DFT results

Crystal & Space group & Case & Theory & Remark & Result & measured \\
\hline
MoCrB$_2$ (molybdenum chromium boride) & Amm2, no. 38 & - & r²SCAN & - & largest atomic moment 1.49 μB; magnetisation 0.00 T; size of the spin polarisation at Fermi level 0.00 %; lead of parallel spins over the best other order -65 meV per magnetic atom & - \\
scheelite-type scandium vanadate & - & Zr substituting for vanadium ($\mathrm{Zr_{V}}$) & the study of a defect (r²SCAN, against HSE06's band edges) & - & defect's formation energy in mid-gap, under the growth that favours it 1.28 eV & - \\
MnPt & P4/mmm & - & r²SCAN & - & shear modulus 95 GPa; Young's modulus 243 GPa & - \\
Cd$_2$ZnO$_3$ (cadmium zinc oxide) & Cmc2$_1$, no. 36 & (310) surface & r²SCAN & - & surface energy 0.96 J/m² & - \\
YNi$_3$Ge$_2$ (yttrium nickel germanide) & C2/m, no. 12 & - & r²SCAN & the magnetic order is undecided & net moment 0.06 μB per atom & - \\
Ti4VGe3 & P-31m & (11-22) surface & r²SCAN & - & work function 4.11 eV & - \\
ordered Mg$_{0.5}$Hg$_{0.5}$Te & R3m, no. 160 & - & r²SCAN with spin-orbit coupling & - & split-off energy of the valence edge in r2SCAN 0.725 eV; spin splitting at the valence edge in r2SCAN 0.000 meV; linear coefficient of the valence edge's spin splitting in r2SCAN 0.05 eV Å; share of Rashba's pattern in the valence edge's spins in r2SCAN 0.00 %; spin splitting at the conduction edge in r2SCAN 11 meV & - \\
SrY2O & R-3m & - & r²SCANh & - & net moment 0.00 μB per atom & - \\
ordered InTe$_{0.5}$Se$_{0.5}$ & P$\bar{6}$m2, no. 187 & - & r²SCAN & - & volume 34.0 Å³ per atom & - \\
Pd$_8$Ga$_2$Te (palladium gallium telluride) & C2/m, no. 12 & (100) surface & r²SCAN & - & surface energy 1.16 J/m² & - \\
CuSi$_{23}$O$_{48}$ & C2, no. 5 & - & r²SCAN0 & - & energy of formation -2.94 eV per atom & - \\
ordered Ta$_{1.5}$Nb$_{0.5}$S$_3$ & P6$_3$22, no. 182 & - & r²SCAN & - & calculated band gap 0.19 eV & - \\
monoclinic gallium oxide & - & Cu substituting for Ga (CuGa) & the study of a defect (r²SCAN, against HSE06's band edges) & - & defect's formation energy in mid-gap, under the growth that favours it 1.00 eV & - \\
BiAsTeSe$_2$ & R3m, no. 160 & - & optB86b-vdW & - & barrier to sliding 3.48 meV/Å²; barrier to sliding, at the harder gap if there are two 3.48 meV/Å² & - \\
UNb$_2$O$_7$ (uranium niobium oxide) & Cmcm, no. 63 & (001) surface & r²SCAN & - & surface energy 0.76 J/m² & - \\
Ag$_3$SbS$_4$ & Pmn2$_1$, no. 31 & Zr substituting for Sb (ZrSb) & the study of a defect (r²SCAN, against HSE06's band edges) & - & defect's formation energy in mid-gap, under the growth that favours it 1.31 eV & - \\
Al$_5$Ge (aluminum germanide) & Cmmm, no. 65 & (101) surface & PBEsol & - & surface energy 0.96 J/m² & - \\
Gd$_6$WO$_{12}$ (gadolinium tungsten oxide) & R$\bar{3}$, no. 148 & - & r²SCAN & - & volume 14.1 Å³ per atom & - \\
HfRuP (hafnium ruthenium phosphide) & P$\bar{6}$2m, no. 189 & (20$\bar{2}$1) surface & r²SCAN & - & surface energy 1.86 J/m² & - \\
CuGaSeS & Cc, no. 9 & neutral Cu vacancy (VCu), Cu-rich growth conditions & r²SCAN & - & defect formation energy 0.37 eV & - \\
Ag3PSe4 & Pmn21 & - & HSE06 with spin-orbit coupling where it matters, averaged at 300 K, over all directions & - & mean hole mass in HSE06 1.09 mₑ & - \\
PbTi3O7 & P21/m & neutral O vacancy, O-rich & r²SCAN & - & defect formation energy 4.60 eV & - \\
cubic BaSnO3 & Pm-3m & - & r²SCAN, quasi-harmonic to first order & - & mean linear thermal expansion at 300 K by r2SCAN 9.0 10⁻⁶/K; mean linear thermal expansion from 300 to 1000 K by r2SCAN 10.3 10⁻⁶/K; mean Grüneisen parameter at 300 K by r2SCAN 1.72; thermal pressure coefficient at 300 K by r2SCAN 4.16 MPa/K & linear thermal expansion coefficient = 9.3 10⁻⁶/K (polycrystal, 95% dense, 300 to 1773 K) \\
D019 Co$_3$Pt & - & - & r²SCAN & - & largest atomic moment 2.05 μB; magnetisation 1.47 T; size of the spin polarisation at Fermi level 43 %; lead of parallel spins over the best other order 98 meV per magnetic atom & saturation magnetisation = 1.382 T (hexagonal) \\